- NeFeF3 (space group Pm-3m, No. 221): r²SCAN+U fit to orders, Monte Carlo Néel temperature T_N from a fit to the energies of magnetic orderings 445 K
- CrBeLa3S7 (space group P6_3, No. 173): r²SCAN formation energy from the elements -1.98 eV/atom
- TcMnO3 (space group R3c, No. 161): r²SCAN+U+rVV10 fit to orders spin-wave bandwidth from exchange constants fitted to magnetic orderings 145 meV, Weiss temperature θ from a fit to spin-configuration energies -725 K, magnon speed from a fit to the energies of magnetic configurations 11.5 km/s
- Cr2Y3Cs5S10 (space group P-3m1, No. 164): r²SCAN+rVV10 density ρ 4.30 g/cm3, energy relative to competing phases 41 meV atom⁻¹, cohesive energy 4.52 eV/atom
- NaLi2AlH6 (space group R-3): r²SCAN formation energy from the elements -0.31 eV/atom
- ScAgSe2 (space group I4_1md, No. 109): HSE06 theoretical minimum direct energy gap 2.10 eV
- MnCuTe2 (space group Pca2_1, No. 29): r²SCAN density ρ 5.59 g/cm3, energy relative to competing phases 52 meV atom⁻¹, cohesive energy 3.20 eV/atom, density of states at the Fermi level 0.41 per eV per atom
- CuCsO (space group I4/mmm, No. 139): PBE atomic volume 25.6 A^3/atom; vs measured: CuCsO (Ama2): volume = 25.60 Å³/atom (diffraction)
- Hf4Ta2O13 (space group Ima2): r²SCAN density ρ 10.60 g/cm3, energy relative to competing phases 13 meV atom⁻¹, cohesive energy 7.65 eV/atom
- NbP (space group I4_1md, No. 109): HSE06 theoretical VBM–CBM gap 0.00 eV; vs measured: band gap = 0 eV (a metal, no gap)
- Y2W3Si4 (space group P21/c): PBE atomic volume 16.8 A^3/atom
- Na4FeO4 (space group I-4): r²SCAN (remark: the magnetic order is undecided) maximum on-site magnetic moment 2.86 μB, magnetization 0.00 T, FM stabilisation energy against the most favourable competing order -0.9 meV per magnetic atom; vs measured: Na4FeO4 (P-1): ordered moment = 3.36 μB (for Fe, give or take 0.12, at 2 K, by neutron diffraction, on a powder)
- HgCu2S2 (space group C2/m, No. 12): r²SCAN+rVV10 magnetic moment 0.00 Bohr magnetons per atom
- VRbF4 (space group P4/mbm, No. 127): r²SCAN+U formation energy from the elements -3.21 eV/atom
- CrF2 (space group Pbam, No. 55): r²SCANh atomic volume 13.4 A^3/atom; vs measured: CrF2 (P21/c): volume = 12.96 Å³/atom (diffraction)
- Ni2HfLuP2 (space group P6_3/mmc, No. 194): r²SCAN magnetic moment 0.00 Bohr magnetons per atom
- LuOCl (space group C2/m, No. 12): r²SCAN+rVV10 atomic volume 18.8 A^3/atom
- ZnNiCr8 (space group P4mm, No. 99), treated as non-magnetic: PBE bulk elastic modulus 222 GPa
- K2B2S3O13 (space group P1), gap: HSE06: the Bethe-Salpeter equation (on r²SCAN's bands) Bethe-Salpeter binding energy E_b of the first singlet exciton 1.652 eV, energy of the first bright exciton relative to the lowest singlet exciton 881 meV, total oscillator strength density of the lowest-lying bright exciton 0.19 per nm³, oscillator strength of the first bright exciton along its strongest polarization direction 0.6 per nm³, ΔE_ST 301.4 meV
- Cs3Rb3Se2S4 (space group P-62m): HSE06 theoretical VBM–CBM gap 2.07 eV
- BaRa2TeO6 (space group Fm-3m, No. 225): r²SCAN magnetic moment 0.00 Bohr magnetons per atom
- Pb4AgO4Cl (space group P4/n, No. 85): r²SCAN+rVV10 formation energy from the elements -1.16 eV/atom
- Al2Ba (space group P6/mmm, No. 191): r²SCAN density ρ 3.34 g/cm3, energy relative to competing phases 33 meV atom⁻¹, cohesive energy 3.34 eV/atom, density of states at the Fermi level 0.60 per eV per atom
- LaLiSiO4 (space group Cc, No. 9): r²SCAN atomic volume 12.4 A^3/atom